{"compound": "orthorhombic TaRh2Ni", "space_group": "Amm2", "method": "r²SCAN", "volume [Å³ per atom]": 14}
{"compound": "antifluorite dimagnesium carbide", "method": "PBEsol+D3", "formation energy [eV per atom]": 0.2}
{"compound": "rhombohedral Ni5CuIn2", "space_group": "R-3m", "method": "r²SCAN", "density of states within about 0.4 eV of the Fermi level [states/eV per atom]": 0.763}
{"compound": "hexagonal LuHBr2", "space_group": "P63/mmc", "method": "vdW-DF-C09", "remark": "doubtful", "mean electron effective mass [electron masses]": 0.78}
{"compound": "tetragonal RuSn2", "space_group": "I4/mcm", "method": "PBEsol", "volume [Å³ per atom]": 19, "measured": "volume = 19.37 Å³/atom (diffraction)"}
{"compound": "orthorhombic ZrSnO4", "space_group": "Pmmn", "system": "(2+2) SL", "method": "PBEsol", "volume [Å³ per atom]": 11}
{"compound": "tetragonal Ag8InSbBi2", "space_group": "P-4m2", "system": "(1+1) SL", "method": "PBEsol", "formation energy [eV per atom]": 0.0}
{"compound": "Y4CdPdAg2", "space_group": "P4/mmm", "system": "1 + 1 superlattice", "method": "HSE06", "remark": "doubtful: it includes the strain energy of another functional's geometry", "formation energy [eV per atom]": -0.5}
{"compound": "tetragonal RbAuC2", "space_group": "P4/mmm", "method": "PBEsol", "onset of strong absorption (10 per μm) [eV]": 2.191, "refractive index at 193 nm": 1.490, "extinction coefficient at 193 nm": 0.427}
{"compound": "tetragonal TaTiSi", "space_group": "P4/nbm", "system": "(2+2) SL", "method": "PBEsol", "formation energy [eV per atom]": -0.7}
{"compound": "monoclinic La2PdPtGe4", "space_group": "C2/m", "system": "(2+2) SL", "method": "AM05", "calculated band gap [eV]": 0.0}
{"compound": "orthorhombic AgAu", "space_group": "Pbcm", "system": "(2+2) SL", "method": "EAM (force field)", "bulk modulus [GPa]": 126}
{"compound": "hexagonal LaCo", "space_group": "P63/mmc", "method": "PBEsol", "remark": "doubtful", "net magnetic moment [μB per atom]": 0.3}
{"compound": "B19 WIr", "method": "PBEsol", "volume [Å³ per atom]": 15, "measured": "volume = 14.78 Å³/atom (diffraction)"}
{"compound": "rhombohedral Nb3TaTiMo2", "space_group": "R3m", "system": "(1+1) SL", "method": "BEEF-vdW", "density of states within about 0.4 eV of the Fermi level [states/eV per atom]": 1.143}
{"compound": "trigonal Pt2Ag", "space_group": "P-3m1", "method": "RPA@r2SCAN", "formation energy [eV per atom]": 0.0}